First-principles data

orthorhombic LaIrAg [#74] (in the LaIrCu lattice) was studied in PBEsol, where its DOS within ~0.2 eV of EF equals 0.442 states/eV per atom.
tetragonal V2Cr3 [#139] (-3% (001) biaxial strain, out-of-plane dimension fixed) was studied in r2SCAN, where its average distance from each atom to its closest neighbor equals 2.418 Å, its min. V–1NN distance equals 2.441 Å and its d_max from V to its first coordination shell equals 2.879 Å.
Within LDA, orthorhombic C2N2S2Se [#62] (at 0.5 gigapascals) is found to have a mh* (harmonic average over directions) of 2.156 m_0.
Within r2SCAN, orthorhombic Tl2GeClBr3 [#71] is found to have a crystal density of 5.422 g cm⁻³, an average distance from each atom to its closest neighbor of 2.832 Å, a lattice constant a of 5.152 Å, a b of 5.393 Å, a lattice parameter c of 16.68 Å and an average nearest-neighbor distance at the 9-coordinate Tl site of 3.594 Å.
orthorhombic Co5Al6 [#71] (uniaxial strain ε = -0.8% along [100]) was studied in PET-OMat-S (machine-learned potential), where its cell volume per atom equals 12.4 Å³/atom.
NbPt3 [Pm-3m] was studied in HSE06, where its incompressibility equals 276 GPa.
orthorhombic WIr [#65] (+3% shear deformation between [001] and [100]) was studied in r2SCAN, where its DOS within ~0.2 eV of EF equals 0.693 states/eV per atom, its average Fermi velocity equals 4.156 10⁵ m/s, its E_strained − E_unstrained equals 7.533 meV atom⁻¹ and its shearing stress equals 5.295 GPa.
Within r2SCAN-L, tetragonal germanium disulfide [#92] is found to have a cell volume per atom of 23.7 Å³/atom. When GeS2 (I-42d) is measured, the volume is 22.88 Å³/atom (diffraction).
Within evGW@r2SCAN, monoclinic tantalum pentoxide [#12] is found to have a calculated smallest valence-to-conduction band gap at the same k-point of 6.202 eV. Experiment gives Ta2O5 (Amm2) a band gap of 4.0 eV (powder, diffuse reflectance).
monoclinic Ba2InTe4 [#11] (ε_biax = +1% in the (001) plane) was studied in r2SCAN, where its lattice constant a equals 8.454 Å, its b equals 6.903 Å, its lattice parameter c equals 9.883 Å, its crystal density equals 5.431 g cm⁻³, its average distance from each atom to its closest neighbor equals 3.008 Å and its min. Ba–1NN distance equals 3.559 Å.
Within HSE06, trigonal CaLaPd2As2 [#164] (ε_biax = -2.25% in the (0001) plane) is found to have a calculated band gap Eg of 0.00 eV.
Within PBEsol, PdNi2AgIn6 [Pm] is found to have a DOS within ~0.2 eV of EF of 0.263 states/eV per atom.
Ta3Nb5N8 [P3m1] was studied in r2SCAN, where its DOS within ~0.4 eV of EF equals 0.097 states/eV per atom.
Cs2LiNF6 [Fm-3m] (at 3 GPa) was studied in GW (G0W0@PBEsol), where its calculated band gap Eg equals 5.07 eV.
monoclinic C10H24N2NiO6 [#5] was studied in vdW-DF-cx, where its largest on-site spin moment equals 1.572 μB.
cubic tin [#221] was studied in r2SCAN, where its DOS within ~0.2 eV of EF equals 0.546 states/eV per atom and its average Fermi velocity equals 13.63 10⁵ m/s.